compound  space group  system  functional  remark  result  measured
Si2N2O  Cmc21  -  PBE+D3  doubtful: it includes the strain energy of another functional's geometry  formation energy per atom -1.7 eV per atom  formation enthalpy -887.5 kJ/mol (sinoite, 298.15 K)
B4 ZnO  -  (0001)-plane biaxial strain: +2.25%  PBEsol  -  electron band mass 0.14 m₀  unstrained ZnO (P63mc): electron mass 0.24 m_e (298 K)
layered LiNbO2  -  -  PET-OMAD-S (machine-learned potential)  -  Voigt–Reuss–Hill shear modulus 106.3 GPa; polycrystalline Young's modulus (Hill) 259.1 GPa; C11 426.9 GPa; C12 128.1 GPa; C13 24.13 GPa; C33 254.5 GPa  -
Zr3Al  Pm-3m  at 2 GPa  PBEsol  -  density of states within about 0.2 eV of the Fermi energy 0.705 states/eV per atom; mean Fermi velocity ⟨v_F⟩ 3.510 10⁵ m/s; direction-averaged Drude plasma frequency 3.879 eV; direction-averaged ρλ 14.23 10⁻¹⁶ Ω m²  -
TiMo2CN2  P-6m2  -  PBEsol  -  C33 834.6 GPa; C44 232.6 GPa; direction-averaged Drude plasma frequency 2.830 eV; ω_p (basal plane) 3.312 eV; c-axis unscreened plasma energy 1.448 eV; direction-averaged ρλ 18.37 10⁻¹⁶ Ω m²  -
B2 CoAl  Pm-3m  at 9 GPa  AM05  -  density of states within about 0.2 eV of the Fermi energy 0.368 states/eV per atom; mean Fermi velocity ⟨v_F⟩ 3.124 10⁵ m/s  -
zinc-blende AlP  F-43m  +1.6% biaxial strain in the (110) plane  PET-OMAD-S (machine-learned potential)  -  minimum optical phonon frequency ω_min at the Γ point (imaginary modes negative) 416.1 cm^-1; mean phonon thermal conductivity κ_ph at a temperature of 300 K 81.51 W/mK; mean κ_lat of the monoisotopic crystal at T = 300 K 81.51 W/mK  unstrained AlP (cubic, F-43m): thermal conductivity 92 W/(m K)
zinc-blende AlAs  F-43m  at 6 GPa  PBE+D3  -  volume 22 A^3/atom  AlAs (F-43m) at ambient pressure: volume 22.67 Å³/atom (diffraction)
NbO  Pm-3m  at 1.5 gigapascals  PBEsol  -  Voigt-Reuss-Hill Poisson ratio ν_VRH 0.256; v_L (polycrystal) 8.074 km s⁻¹; speed of sound (shear waves, polycrystal) 4.621 km s⁻¹; θ_D from elastic constants 664.4 K  NbO (ordered defect NaCl, Pm-3m) at ambient pressure: Debye temperature 657 K (calorimetric, extrapolated to 0 K)
L12 NbIr3  -  -  PBEsol  -  volume 15 A^3/atom  volume 14.75 Å³/atom (diffraction)
K2HgO2  I4/mmm  -  PBE0@PBE  -  calculated min. direct gap 4.546 eV  -
Nb6SnPb  Pm-3  -  r2SCAN  -  volume 19 A^3/atom  -
HfAu2Sn  Fm-3m  -  LDA  -  formation energy per atom -0.3 eV per atom  -
beta-HgS  F-43m  -  PBEsol  -  bulk modulus 60 GPa  HgS (α (cinnabar), P3121): bulk modulus 19.4 GPa (298 K)
WGeC2  P3m1  -  r2SCAN  -  volume 13 A^3/atom  -
Sr2ZnN2  I4/mmm  +2.25% biaxial strain in the (001) plane, other dimensions held  vdW-DF-C09  -  E(ε) − E(0) 10.18 meV/atom; average in-plane stress (σ_xx + σ_yy)/2 (tensile > 0) 3.653 GPa  -
rock-salt CaTe  Fm-3m  -  GW (G₀W₀@PBE)  -  calculated min. direct gap 4.020 eV  -
B1 RbF  -  -  HSE06@PBE  -  calculated min. direct gap 7.964 eV  band gap 10.4 eV
D022 VAl3  -  -  PBEsol  -  density of states within about 0.4 eV of the Fermi energy 0.283 states/eV per atom; Voigt–Reuss–Hill shear modulus 104.8 GPa; polycrystalline Young's modulus (Hill) 246.8 GPa; C11 236.1 GPa; C12 101.1 GPa; C13 49.53 GPa  -
MoNbSi  P3m1  -  PBEsol  -  volume 16 A^3/atom  -
zinc-blende ZnSe  F-43m  at 3 gigapascals  PBEsol  -  Voigt–Reuss–Hill shear modulus 28.45 GPa; polycrystalline Young's modulus (Hill) 76.22 GPa; C11 101.9 GPa; C12 67.83 GPa; C44 40.11 GPa  ZnSe (F-43m) at ambient pressure: shear modulus 29.1 GPa, Young's modulus 70.3 GPa (polycrystal, CVD), C44 44.1 GPa (298 K); ZnSe (cubic, F-43m) at ambient pressure: C11 89.5 GPa (single crystal, 300 K, ultrasonic), C12 49.8 GPa
BeZnS2  P-4m2  ε = -3.6% along [001], all other strain components zero  SCAN  -  harmonic mean of the directional hole effective masses 0.449 m₀; E(ε) − E(0) 10.00 meV/atom; uniaxial tensile stress (negative in compression) -5.202 GPa  -
bcc Mo  -  -  LDA  -  density of states within about 0.2 eV of the Fermi energy 0.630 states/eV per atom; mean Fermi velocity ⟨v_F⟩ 7.970 10⁵ m/s; direction-averaged Drude plasma frequency 8.830 eV; direction-averaged ρλ 5.887 10⁻¹⁶ Ω m²  plasma energy 5.78 eV (from infrared Drude fit, optical); Mo (Im-3m): product of resistivity and mean free path 6.2 10⁻¹⁶ Ω m² (film, 295 K, by Fuchs' model, Fuchs-Sondheimer fit of resistivity against thickness)
2H-SiC  P63mc  -  GW (G₀W₀@PBEsol)  -  calculated min. direct gap 4.993 eV  SiC (cubic, F-43m): smallest direct gap 6.0 eV (300 K)